DFT-HSE06 run on chalcopyrite CuBSe2 (I-42d, tetragonal), (100)-plane biaxial strain: -0.5% finished: computed band gap = 2.38 eV
DFT-HSE06 run on perovskite FeSrO3, (111)-plane biaxial strain: -1% finished: computed band gap = 0.00 eV [lab value: FeSrO3 (Pm-3m): band gap = 0.0 eV (film, ellipsometry)]
DFT-HSE06 run on rhombohedral AlZnRh4Sc2 (R-3m, rhombohedral) finished: computed band gap = 0.00 eV
DD-PBE0 run on orthorhombic AlYO3 (Pnma, orthorhombic), (100)-plane biaxial strain: +1% finished: computed band gap = 7.90 eV
DFT-HSE06 run on Sr2RuCuZn6 (C2/m) finished: computed band gap = 0.00 eV
DFT-r2SCAN run on Na2LaReN4 (I-4) finished: computed band gap = 2.11 eV
DFT-r2SCAN run on MnMgGe (I4mm) finished: computed band gap = 0.00 eV
vdW-DF2 run on Ni3AuSn2 (P63/mmc) finished: computed band gap = 0.00 eV
DFT-HSE06 run on tetragonal Ru4WV5 (P4/mmm, tetragonal) finished: computed band gap = 0.00 eV
BLYP run on tetragonal Sn2LaCsO6 (P4/mmm, tetragonal), -0.5% strain applied along the [001] axis finished: computed band gap = 0.82 eV
DFT-HSE06 run on monoclinic TiAlLaO5 (C2/c, monoclinic), (001)-plane biaxial strain: -3% finished: computed band gap = 5.19 eV
DFT-r2SCAN run on orthorhombic MnNaRbF5 (Pmmm, orthorhombic) finished: computed band gap = 0.36 eV